| crystal | symmetry | system | observed | functional | remark | result |
|---|---|---|---|---|---|---|
| Ag5W | R32, #155 | - | - | GGA-PBEsol | - | lowest zone-center optical phonon frequency (negative if imaginary) 65.08 1/cm |
| rutile-type IrO2 | - | +1.12% [100]/[001] shear strain | - | MACE-MPA-0 (machine-learned potential) | - | lowest zone-center optical phonon frequency (negative if imaginary) 132.1 1/cm |
| InRh2Ti | Fm-3m, #225 | - | - | MACE-MPA-0 (machine-learned potential) | - | lowest zone-center optical phonon frequency (negative if imaginary) 145.3 1/cm |
| C | R-3m | - | - | LDA | - | lowest zone-center optical phonon frequency (negative if imaginary) 17.75 1/cm |
| Mg2PbSnTe4 | P2/m | - | - | r²SCAN | - | lowest zone-center optical phonon frequency (negative if imaginary) 37.12 1/cm |
| Nb2ZrTe6 | P-31m, #162 | - | - | rVV10 | - | lowest zone-center optical phonon frequency (negative if imaginary) 70.66 1/cm |
| SbRh3 | Pm-3m, #221 | +2.4% biaxial strain parallel to (001) | - | PET-OMat-S (machine-learned potential) | - | lowest zone-center optical phonon frequency (negative if imaginary) 93.54 1/cm |
| Al2InB2As5 | R3m, #160 | - | - | GGA-PBEsol | - | lowest zone-center optical phonon frequency (negative if imaginary) 34.84 1/cm |
| B-V2O5 | - | +1.5% [001]/[010] shear strain | unstrained V2O5 (Pmmn): electronic permittivity 4, refractive index 2.42 | GGA-PBEsol | - | lowest zone-center optical phonon frequency (negative if imaginary) 113.0 1/cm; mean clamped-ion dielectric constant 9.130; direction-averaged n(0) 3.022 |
| NbAlO4 | I-4m2, #119 | +2% biaxial strain parallel to (001) | unstrained NbAlO4 (C2/m): thermal conductivity 2 W/(m K) (polycrystal, 90.6% dense, 298 K, laser flash with DSC heat capacity) | GGA-PBEsol | - | lowest zone-center optical phonon frequency (negative if imaginary) 136.0 1/cm; isotropic average of the lattice thermal conductivity tensor at 300 K 11.54 W/m-K; in-plane (⊥ c) lattice thermal conductivity at 300 K 13.88 W/m-K; c-axis lattice thermal conductivity at 300 K 6.850 W/m-K; isotropic average of the lattice thermal conductivity tensor at 300 K in the absence of isotopic disorder 11.54 W/m-K |
| InCuAg2 | I4/mmm, #139 | - | - | r²SCAN | - | lowest zone-center optical phonon frequency (negative if imaginary) 81.12 1/cm |
| CsHO | Cmc21 | -1.5% biaxial strain in the (001) plane | - | GGA-PBEsol | - | lowest zone-center optical phonon frequency (negative if imaginary) 62.03 1/cm; mean clamped-ion dielectric constant 3.146; direction-averaged n(0) 1.774 |
| In3Hg2Au3Te8 | P-4, #81 | in the Ag3Hg2In3Te8 lattice | - | GGA-PBEsol | - | lowest zone-center optical phonon frequency (negative if imaginary) 16.09 1/cm |
| CuMn2InTe4 | I-42m | - | - | GGA-PBEsol | - | lowest zone-center optical phonon frequency (negative if imaginary) 46.27 1/cm |
| MoSrF6 | P312, #149 | - | - | GGA-PBEsol | doubtful: two programs disagree under PBEsol | lowest zone-center optical phonon frequency (negative if imaginary) -40.79 1/cm |
| Ga4P3As | R-3m | - | - | GGA-PBEsol | - | lowest zone-center optical phonon frequency (negative if imaginary) 51.88 1/cm |
| TiZn2O4 | Imma, #74 | - | - | SevenNet-l3i5+D3(BJ) (machine-learned potential) | - | lowest zone-center optical phonon frequency (negative if imaginary) -67.41 1/cm |
| La2InGe | P4/mmm | - | - | GGA-PBEsol | - | lowest zone-center optical phonon frequency (negative if imaginary) 65.92 1/cm |
| Al2In2N3P | Cm, #8 | under uniaxial strain of +1% in the [001] direction | - | r²SCAN | - | lowest zone-center optical phonon frequency (negative if imaginary) 91.21 1/cm |
| AlZn2AgO4 | I-42m, #121 | - | - | r²SCAN | - | lowest zone-center optical phonon frequency (negative if imaginary) 73.33 1/cm |
| hexagonal-diamond Ge | P63/mmc | +2% uniaxial strain along [1-100], other dimensions held | - | MACE-MPA-0 (machine-learned potential) | - | lowest zone-center optical phonon frequency (negative if imaginary) 76.34 1/cm |
| CdZn2SSe2 | I-4m2 | on the lattice of MgZn2SSe2 | - | GGA-PBEsol | - | lowest zone-center optical phonon frequency (negative if imaginary) 43.09 1/cm |
| Al4MgY | F-43m, #216 | - | - | GGA-PBEsol | - | lowest zone-center optical phonon frequency (negative if imaginary) 158.7 1/cm; mean free path le of conduction electrons at 300 K 3.520 nm |
| Rb3TeO3F3 | R3, #146 | - | - | r²SCAN+D4 | - | lowest zone-center optical phonon frequency (negative if imaginary) 48.71 1/cm; mean clamped-ion dielectric constant 2.403; direction-averaged n(0) 1.550; refractive index difference ne − no -0.013 |
| Sc2CuLiSe4 | I-42m, #121 | +5.4% [100]/[001] shear strain | - | r²SCAN+D3(BJ)-ATM | - | lowest zone-center optical phonon frequency (negative if imaginary) 57.56 1/cm; mean clamped-ion dielectric constant 6.303; direction-averaged n(0) 2.511 |
| KGaSiS4 | I-4 | - | - | vdW-DF2 | - | lowest zone-center optical phonon frequency (negative if imaginary) 77.92 1/cm |
| TiO2 | C2/m, #12 | - | - | r²SCAN | - | lowest zone-center optical phonon frequency (negative if imaginary) 139.3 1/cm |
| NiSi | Pmmn, #59 | - | - | BEEF-vdW | - | lowest zone-center optical phonon frequency (negative if imaginary) 174.9 1/cm |
| Sn2Se3 | P-3m1 | - | - | rVV10 | - | lowest zone-center optical phonon frequency (negative if imaginary) 37.06 1/cm |
| PbZnAg2S2Te2 | Fmm2, #42 | - | - | LDA | - | lowest zone-center optical phonon frequency (negative if imaginary) 35.72 1/cm |
| NbRb3Se4 | I-43m, #217 | - | - | PET-OMat-S (machine-learned potential) | - | lowest zone-center optical phonon frequency (negative if imaginary) 34.74 1/cm |
| HgNiYSi2 | I-4m2, #119 | - | - | r²SCAN | - | lowest zone-center optical phonon frequency (negative if imaginary) 78.49 1/cm |